Simulation summary

Compound  Space group  Functional  Result  experimental value
monoclinic Ag1 B1 S3  Cc  HSE06  theoretical smallest direct gap 2.51 eV  -
Rb2Bi2(SeO3)3F2  Cm  HSE06  theoretical smallest direct gap 4.62 eV  -
rhombohedral Cr1 F6 Ga1 V1  R3  r²SCAN+U  theoretical smallest direct gap 2.22 eV  -
triclinic Mo1 O6 Sb2  P$\bar{1}$  r²SCANh  theoretical smallest direct gap 2.45 eV; theoretical fundamental gap including spin–orbit effects 2.46 eV; crystallographic density D$_x$ 5.63 g/cc  -
tetragonal Fe1 I4 K1  I4$_1$/a  r²SCAN+rVV10  theoretical smallest direct gap 1.29 eV  -
triclinic Co1 F6 Hf1  P$\bar{1}$  r²SCAN+U  theoretical smallest direct gap 4.07 eV  -
orthorhombic As2 Au3 Cs3  Cmce  HSE06  theoretical smallest direct gap 1.86 eV  -
triclinic N16 Se3 Si8 W4  P$\bar{1}$  HSE06  theoretical smallest direct gap 2.47 eV  -
rhombohedral F12 Fe3 Li4  R$\bar{3}$  r²SCAN+U  theoretical smallest direct gap 0.97 eV  -
BaMg4SnSb2  R-3m  HSE06  theoretical smallest direct gap 1.48 eV  -
chalcopyrite AgGaTe$_2$  -  HSEsol  theoretical smallest direct gap 1.21 eV; theoretical fundamental gap including spin–orbit effects 0.98 eV; crystallographic density D$_x$ 6.05 g/cc; ΔE vs. competing phases -56 meV/atom  band gap = 1.32 eV (chalcopyrite, 300 K), band gap = 1.32 eV, density = 6.05 g/cm³ (chalcopyrite, X-ray)
monoclinic B2 H1 Li1 O4  P2$_1$  HSE06  theoretical smallest direct gap 9.03 eV  -
Mn2O3  Fdd2  r²SCAN+U+rVV10  theoretical smallest direct gap 1.24 eV  Mn2O3 (ζ, perovskite, P-1): band gap = 0.45 eV (direct)
cubic Mn1 Te1  F$\bar{4}$3m  HSE06  theoretical smallest direct gap 2.83 eV  Mn1 Te1 (zincblende, F-43m): band gap = 3.2 eV (film)
orthorhombic Cs4 Li1 Ni3 O8  Amm2  r²SCAN  theoretical smallest direct gap 0.36 eV  -
tetragonal Cd1 Mn4 Se5  I$\bar{4}$  r²SCAN+rVV10  theoretical smallest direct gap 2.24 eV  -
RbBaLuF6  P-6  HSE06  theoretical smallest direct gap 8.76 eV; crystallographic density D$_x$ 6.09 g/cc  -
Pb2WO5  C2/m  HSE06  theoretical smallest direct gap 4.29 eV  Pb2WO5 (C2/c): band gap = 3.4 eV (powder, UV/Vis reflectance edge)
monoclinic B1 La1 S3  P2$_1$  r²SCANh  theoretical smallest direct gap 3.22 eV; crystallographic density D$_x$ 3.84 g/cc  B1 La1 S3 (Pna21): band gap = 3.18 eV
tetragonal F9 K3 Ni2 Pd1  P4/mmm  r²SCAN+U  theoretical smallest direct gap 1.71 eV  -
CoTc2O8  C2/c  HSE06  theoretical smallest direct gap 2.96 eV  -
tetragonal Cd1 Na2 Pb1 S4  I$\bar{4}$  r²SCAN  theoretical smallest direct gap 1.52 eV  -
orthorhombic Cd3 Cs2 Te4  Ibam  PBE  theoretical smallest direct gap 1.58 eV  band gap = 2.45 eV (direct)
tetragonal Au1 Cl6 Cu1 Rb2  I4/mmm  HSEsol  theoretical smallest direct gap 1.25 eV; crystallographic density D$_x$ 4.03 g/cc; ΔE vs. competing phases 20 meV/atom  -